Computed values

monoclinic ordered NiSi₀.₂₅Ge₀.₇₅ (No. 6), biaxially strained by +1% in the (001) plane by DFT-PBE -> density of electronic states g(E) within roughly 0.2 eV on either side of the Fermi level 0.290 states/eV per atom, mean biaxial stress (tension positive) 2.357 GPa
orthorhombic Zn₄SSe₂Te (No. 40) by DFT-PBE -> formation energy per atom -0.64 eV per atom
InGaN2 (P3m1), +1.5% biaxial strain in the (11-20) plane by DFT-PBE -> cell volume per atom 14.2 Å3/atom
monoclinic ordered Mg₀.₆Zn₀.₄O (No. 12), biaxially strained by +1.6% in the (001) plane by DFT-PBE -> cell volume per atom 10.0 Å3/atom
cubic LiCaF₃ (No. 221) by PET-MAD-S 1.6 (machine-learned potential) -> cell volume per atom 10.1 Å3/atom
cubic La₂FeAlO₆ (No. 225) by DFT-PBE (remark: doubtful: it includes the strain energy of another functional's geometry) -> formation energy per atom -2.83 eV per atom
wurtzite AlAs (P63mc), -3% biaxial strain in the (0001) plane by DFT-PBEsol (remark: without LO-TO splitting) -> ω_max(Γ) 373 1/cm; vs experiment: unstrained AlAs (zinc blende, F-43m): highest zone-centre phonon 363 cm⁻¹ (Raman)
trigonal CdHgSSe (No. 156), -0.8% [0001] uniaxial strain by PBEsol+D3 -> cell volume per atom 25.5 Å3/atom
orthorhombic GeS, +2% [001] uniaxial strain by HSE06@PBE -> computed energy band gap 1.74 eV; vs experiment: unstrained GeS (orthorhombic, Pnma): band gap 1.65 eV (direct)
TiAl3O6 (R3) by rev-vdW-DF2 -> cell volume per atom 9.2 Å3/atom
monoclinic Cs₄As₃Cl₃ (No. 8), biaxially strained by -2% in the (001) plane by DFT-PBEsol -> cell volume per atom 39.2 Å3/atom
monoclinic Mg₃MnFeO₅ (No. 8) by PBE+U -> formation energy per atom -2.52 eV per atom
trigonal Y₂GaAlN₄ (No. 156), pressurized to 3 GPa by HSE06@PBE -> computed energy band gap 2.28 eV
rhombohedral LiPO₃ (No. 160) by PBE+D3(BJ) -> static relative permittivity 4.1
SnGeSi2O8 (C2) by DFT-PBE -> a 7.288 Å, cell length b 7.267 Å, cell length c 7.357 Å, density ρ 3.200 g cm⁻³, mean NN distance 1.674 Å, conventional unit cell angle β 90.03 deg
WC-type NbN by DFT-PBEsol -> cell volume per atom 10.6 Å3/atom; vs experiment: volume 10.44 Å³/atom (diffraction)
Mn3Fe2Ni (Pmm2) by DFT-PBE (remark: doubtful: it includes the strain energy of another functional's geometry) -> formation energy per atom 0.03 eV per atom
ZrTa4W3C8 (R3m) by TPSS -> density of electronic states g(E) within roughly 0.4 eV on either side of the Fermi level 0.387 states/eV per atom
CuCo2Ni (P-6m2) by DFT-PBEsol -> cell volume per atom 10.6 Å3/atom
rhombohedral Nb₂CSi (No. 166), pressurized to 15 GPa by DFT (r2SCAN) -> density of electronic states g(E) within roughly 0.2 eV on either side of the Fermi level 0.524 states/eV per atom, average electron speed at the Fermi level 4.577 10⁵ m/s
tetragonal ordered Si₀.₇₅Sn₀.₂₅ (No. 115) by DFT-PBE -> a 4.063 Å, cell length c 5.790 Å, density ρ 3.527 g cm⁻³, mean NN distance 2.455 Å, minimum distance from Sn to its nearest neighbors 2.581 Å, maximum first-shell Sn–neighbour separation r_max 2.581 Å
rhombohedral ordered Sn₀.₂₅Si₀.₇₅O₂ (No. 160), pressurized to 7.5 GPa by DFT (LDA) -> cell volume per atom 18.2 Å3/atom
4H-Ge, pressurized to 8 GPa by CHGNet 0.3.0 (machine-learned potential) -> cell volume per atom 21.7 Å3/atom; vs experiment: Ge (Fd-3m) at ambient pressure: volume 22.63 Å³/atom (298 K, diffraction)
trigonal Si₃Ge₂Sn (No. 156), biaxially strained by +1% in the (0001) plane by DFT-PBEsol -> cell volume per atom 23.4 Å3/atom
wurtzite InAs (No. 186), +1% [1-100] uniaxial strain by GFN1-xTB (tight binding) -> strain energy Es 0.388 meV/atom, uniaxial stress (+ tensile, − compressive) 0.451 GPa
orthorhombic HFeSe₂ (No. 58), under biaxial strain of +2.4% in the (001) plane, other dimensions fixed by DFT-PBEsol -> mean NN distance 1.890 Å, minimum distance from Se to its nearest neighbors 1.723 Å, maximum first-shell Se–neighbour separation r_max 1.723 Å
orthorhombic K₂LiVS₄ (No. 70), under biaxial strain of +2% in the (001) plane, other dimensions fixed by PET-MAD-S 1.6 (machine-learned potential) -> strain energy Es 2.684 meV/atom, mean biaxial stress (tension positive) 0.792 GPa
stannite-type CuZn₂GaS₄ by r²SCANh -> computed energy band gap 2.55 eV
tetragonal TiYAl₂O₆ (No. 123) by DFT-PBE -> density ρ 4.811 g cm⁻³, mean NN distance 1.986 Å, a 5.193 Å, cell length c 3.670 Å, average distance from the Ti site to its 12 nearest neighbors 2.586 Å
rhombohedral MnFeCo₃Ni₃ (No. 166), biaxially strained by +1.6% in the (0001) plane by DFT-PBEsol (remark: doubtful) -> strain energy Es 7.391 meV/atom
orthorhombic CsFeS₂ (No. 71), biaxially strained by +3% in the (001) plane by DFT-PBE -> highest spin moment of any atom 2.894 Bohr magnetons, strain energy Es 6.841 meV/atom, mean biaxial stress (tension positive) 1.094 GPa
monoclinic Cd₃SeTe₂ (No. 8), +1% [001] uniaxial strain by DFT-PBEsol -> maximum first-shell Se–neighbour separation r_max 2.676 Å, mean transverse normal strain -0.404 %